Computed values

compound & symmetry & functional & remark & result & experiment \\
\hline
Zr$_3$CuGa$_3$ & C2/m, no. 12 & r2SCAN meta-GGA & - & average partial charge on zirconium by Bader partitioning 1.39 e; average partial charge on copper by Bader partitioning -0.77 e; average partial charge on gallium by Bader partitioning -1.13 e & - \\
eta-W$_6$Co$_6$C & - & r2SCAN meta-GGA & metallic, and in good metals electrons carry most of the heat & ratio of bulk modulus to shear modulus 2.48; longitudinal sound velocity v$_L$ 5.45 km/s; transverse sound velocity 2.79 km/s; average speed of sound 3.13 km/s; Debye temperature (Θ$_D$) 402 K; glass limit of κ$_{lat}$ 1.1 W m⁻¹ K⁻¹ & Debye temperature 402 K (calorimetric, T^3 term of low-temperature specific heat) \\
SrNi$_2$Si$_2$ & Fddd, no. 70 & r2SCAN meta-GGA & - & absorption cross section per particle volume (C$_{abs}$/V) for a small sphere immersed in water, 400 to 700 nm 29 μm²/μm³; absorption cross section per particle volume (C$_{abs}$/V) for a small sphere immersed in water, 700 to 1350 nm 6.8 μm²/μm³ & - \\
PrCo3Ga2 & P6/mmm & r2SCAN meta-GGA & - & C11 186 GPa; C12 98.3 GPa; C13 84.1 GPa; C33 166 GPa; C44 49.4 GPa & - \\